DFT results

Compound; Space group; Case; Method; Remark; Result; expt.
PbSiC₂; P3m1; -; LDA; -; volume per atom 13.4 Å3/atom; -
hexagonal gallium monophosphide; -; -; PBE; -; "isotropic aggregate VS 3.553 km/s; Debye temperature from elastic constants 425.5 K"; "GaP (F-43m): transverse speed of sound 3.75 km/s; GaP (zincblende, F-43m): Debye temperature 445 K"
cubic perovskite potassium metatantalate; -; started as R3c; PBEsol; -; E_form -2.72 eV atom⁻¹; formation enthalpy -1408 kJ/mol (perovskite, powder, calorimetry)
In₃ScN₄; Pm-3m; +2.4% uniaxial strain along [111]; PET-MAD-S 1.6 (machine-learned potential); -; lowest zone-centre optic mode frequency (negative when imaginary) 125.7 1/cm; -
LuAgZnP2; P3m1; -1% uniaxial strain along [0001]; PBEsol; -; "energy difference ΔE with respect to the unstrained lattice 0.739 meV per atom; uniaxial stress (+ tensile, − compressive) -1.263 GPa"; -
VTa₃O₁₀; Pm; at 4 GPa; PBEsol; -; "unit-cell edge length a 6.081 Å; lattice parameter b 3.705 Å; unit-cell parameter c 7.130 Å; density 7.802 g/cc; average nearest-neighbor distance 1.895 Å; shortest center-to-vertex distance in the O coordination polyhedron 1.820 Å"; -
MgAgAs-type NiLuSb; -; +1.2% biaxial strain in the (111) plane; LDA; -; volume per atom 19.2 Å3/atom; unstrained NiLuSb (F-43m): volume 20.04 Å³/atom (diffraction)
6H-SiC; P63mc; started as P63mc (form 1); LDA; doubtful: it includes the strain energy of another functional's geometry; structural energy difference relative to the P3m1 form -0.19 meV per atom; -
YTaO4; P-4m2; on the lattice of ScTaO4; PBE; -; "average nearest-neighbor distance 2.095 Å; ⟨dNN⟩ (Y site, 4-fold coordination) 2.165 Å"; -
TaGaCGe; R3m; on the lattice of GaVCGe; PBEsol; -; "average nearest-neighbor distance 2.041 Å; mean first-shell distance at the Ta site 1.943 Å"; -
cuprite-type disilver oxide; -; +1.6% biaxial strain in the (110) plane; PBEsol; -; "density 7.411 g/cc; average nearest-neighbor distance 2.037 Å; shortest center-to-vertex distance in the Ag coordination polyhedron 2.036 Å; distance from Ag to its farthest first-shell neighbor 2.038 Å; strain component in the direction normal to (110) -3.319 %"; unstrained Ag2O (cubic, Pn-3m): density 7.22 g/cm³ (298 K)
SnSSe; P3m1; -1.2% biaxial strain in the (0001) plane; r²SCAN+D3(BJ); -; volume per atom 24.2 Å3/atom; -